DFT results

MoS2SeTeW (P3m1, #156) by DFT-LDA (remark: doubtful: it includes the strain energy of another functional's geometry) -> heat of formation -0.70 eV per atom
face-centered cubic Ir, neutral point defect v(Ir), 27 atoms per supercell, pure elements as reference by DFT (PBEsol) (remark: doubtful) -> formation energy 2.37 eV [experiment: Ir (Fm-3m): vacancy formation energy = 1.97 eV]
antifluorite BBe2(311), 11.0 Å slab by DFT (PBE) -> E_surf 3.01 J m⁻²
TaWMo intermetallic (Fmm2, #42), (010) facet, 9.2 Å slab by DFT-LDA (remark: doubtful: it includes the strain energy of another functional's geometry) -> E_surf 3.39 J m⁻²
aluminum lead niobium oxide (AlPb2NbO6) (Pmm2, #25), point defect N(O) (site 4 of 5), x_N = 8.33% by DFT (PBEsol) -> net spin magnetisation per cell 0.998 μB, maximum spin magnetic moment on a single atom 0.732 μB
YNbO4 (P2/c) by HSE06@PBE -> calculated smallest valence-to-conduction band gap at the same k-point 5.792 eV [experiment: YNbO4 (monoclinic fergusonite, C2/c): band gap = 4.56 eV (powder, 300 K, diffuse reflectance)]
yttrium thallium bromide (YTlBr4) (Cmmm, #65), (010) facet, 20.9 Å slab by DFT (PBE) (remark: doubtful: it includes the strain energy of another functional's geometry) -> E_surf 0.03 J m⁻²
hexagonal Rb3Sb (P6_3/mmc, #194) by HSE06@PBE -> calculated smallest valence-to-conduction band gap at the same k-point 0.808 eV [experiment: Rb3Sb (cubic, Li3Bi type, Fm-3m): band gap = 1.0 eV (p-type)]